Calculated properties

HSE06 gives altaite (lead(II) telluride) a computed band gap of 1.16 eV. When PbTe (Fm-3m) is measured, the band gap is 0.3 eV (rock-salt).
phonons at Γ and the response to a field (r2SCAN) gives La2ZnO4 (Pnma) a static permittivity, as AMSET was given it of 14.7 and a polar phonon's effective energy of 57 meV.
r2SCAN gives rhombohedral Co₁₇Y₂ a formation energy of -0.07 eV/atom.
r2SCAN gives Ag₅YBa₂S₆ (C2/m, no. 12) a bulk modulus of 58 GPa.
r2SCAN gives a Cu₂YSi₂(100) slab (P4/nmm, no. 129) a work function of 4.26 eV.
r2SCAN predicts that the (021) surface of scandium(II) oxide (ScO) (Pmmn, no. 59) has a surface energy of 1.33 J/m2.
r2SCAN predicts that WSn₃O₆ (P1, no. 1) has a volume of 15.9 Å³/atom.
r2SCANh predicts that Hf2ON2 (P1) has a volume of 12.7 Å³/atom.
Boltzmann equation in r2SCAN gives TeO3 (R-3c) a share of the lattice thermal conductivity that is tunnelling between modes at 300 K by the Boltzmann equation in r2SCAN of 0.85 %, a ratio of the best direction's lattice thermal conductivity to the worst's at 300 K by the Boltzmann equation in r2SCAN of 1.56, a lattice thermal conductivity in r2SCAN at 300 K in the worst direction of 50.6 W/(m K), a mean width of the phonons, as a share of their frequency, at 300 K by the Boltzmann equation in r2SCAN of 0.66 % and a mean lattice thermal conductivity at 300 K by the Boltzmann equation in r2SCAN of 59.94 W/(m K).
DD-RSH-CAM predicts that β-sodium trioxovanadate(V) has a computed band gap of 6.89 eV. Experiment gives NaVO3 (C2/c) a band gap of 3.1 eV (powder, 295 K, diffuse reflectance).
r2SCAN+U, harmonic predicts that cadmium orthovanadate (Cd₃V₂O₈) (C2/m, no. 12) has a lowest optical phonon at Γ (negative if imaginary) by r2SCAN+U of 48 cm⁻¹, a highest phonon at Γ without the LO shift by r2SCAN+U of 852 cm⁻¹, a lowest phonon among the waves that double the cell (negative if imaginary) by r2SCAN+U of 49 cm⁻¹, a most imaginary phonon (negative, or 0 if there is none) by r2SCAN+U of 0 cm⁻¹, a top of the phonon spectrum by r2SCAN+U of 905 cm⁻¹ and a mean phonon frequency by r2SCAN+U of 350 cm⁻¹.
PBEsol gives a CrMgB₄(101) slab (Pbam, no. 55) a work function of 4.24 eV.
r2SCAN predicts that Sc2AsS (R-3m) has a net magnetic moment of 0.00 μB/atom.
r2SCAN predicts that Pd₇B₃ (P6₃mc, no. 186) has a density of 10.47 g/cm³, an energy above competing phases of 26 meV/atom, a cohesive energy of 4.97 eV/atom and a states at Fermi level of 0.35 per eV per atom.
DD-RSH-CAM with spin-orbit coupling predicts that Ga₂SiO₅ (P1̄, no. 2) has a computed band gap of 7.45 eV.
r2SCAN gives IrRu₂CaB₂ (Cmmm, no. 65) a volume of 13.2 Å³/atom.
HSE06 predicts that La2Sn2O7 (Fd-3m) (temperature: 300, grain: 20) has a lattice thermal conductivity in its best direction at 300 K by the Boltzmann equation in HSE06 of 6.55 W/(m K), a mean lattice thermal conductivity with one isotope of each element at 300 K by the Boltzmann equation in HSE06 of 6.57 W/(m K), a share of the heat-carrying phonons' scattering that is by four-phonon collisions at 300 K by the Boltzmann equation in HSE06 of 6.0 %, a free path beyond which half of the heat is carried at 300 K by the Boltzmann equation in HSE06 of 115.6 nm, a lattice thermal conductivity along a at 300 K by the Boltzmann equation in HSE06 of 6.55 W/(m K) and a lattice thermal conductivity along b at 300 K by the Boltzmann equation in HSE06 of 6.55 W/(m K).
r2SCAN, intrinsic part, bands filled at 300 K gives Pd₅ThLi₂ (I4/mmm, no. 139) a spin Hall conductivity in r2SCAN with the spin along its own flow of 72 ħ/e S/cm and a spin Hall conductivity in r2SCAN of 299 ħ/e S/cm.
r2SCAN gives YAuGe (P63mc) a density of 9.48 g/cm³, an energy above competing phases of -98 meV/atom, a cohesive energy of 4.73 eV/atom and a states at Fermi level of 0.13 per eV per atom.
r2SCAN+rVV10, harmonic gives Sc₄Sb₃S (Cmmm, no. 65) a lowest optical phonon at Γ (negative if imaginary) by r2SCAN of 80 cm⁻¹, a highest phonon at Γ without the LO shift by r2SCAN of 267 cm⁻¹, a lowest phonon among the waves that double the cell (negative if imaginary) by r2SCAN of 53 cm⁻¹, a most imaginary phonon (negative, or 0 if there is none) by r2SCAN of 0 cm⁻¹, a top of the phonon spectrum by r2SCAN of 267 cm⁻¹ and a mean phonon frequency by r2SCAN of 165 cm⁻¹.
r2SCAN gives the (10-1) surface of CaMg3GeN4 (Cm) a surface energy of 1.43 J/m2.
PBEsol predicts that a ZnV₃(221) slab (Pm3̄n, no. 223) has a work function of 4.10 eV.
r2SCAN+U, with independent particles gives Fe₂MgCu₃O₈ (C2/m, no. 12) a film's extinction coefficient k at 248 nm of 1.18 and a film's refractive index n at 248 nm of 1.67.
r2SCAN predicts that barium monouranate (BaUO₄) (Pbcm, no. 57) has a bulk modulus of 100 GPa.
r2SCAN, from the optical spectrum gives Ta₄CN₃ (Pm3̄m, no. 221) a plasma energy of the free electrons of 9.65 eV.
r2SCAN+rVV10 predicts that nitrate of potash-IV has a formation energy of -1.11 eV/atom. As measured, KNO3 (Pnma) has a formation enthalpy of -117.76 kcal/mol (niter, 298 K).
HSE06 predicts that monoclinic WCdSr₂O₆ has a computed least direct gap of 4.84 eV, a density of 6.91 g/cm³ and an energy above competing phases of -18 meV/atom.
r2SCAN predicts that Zr₂As₃Se (P4mm, no. 99) has a formation energy of -1.08 eV/atom.
r2SCAN predicts that BaZnOS (Cmcm) has a formation energy of -2.05 eV/atom.
r2SCAN gives NiTa₃Ti₄ (Im3̄m, no. 229) a root-mean-square Fermi velocity of 3.64 10⁵ m/s, a plasma frequency along a of 5.21 eV, a plasma frequency along b of 5.21 eV and a plasma frequency along c of 5.21 eV.
a fit to the RPA's screening (on r2SCAN's bands) gives ordered InAs₀.₂₅P₀.₇₅ (Amm2, no. 38) an inverse range of the screening of 1.18 Å⁻¹.
Meep, on r2SCAN with the gap of HSE06 gives K2GeAs2 (Ibam) an efficiency of a flat lens's zone at 532 nm of 18.4 %.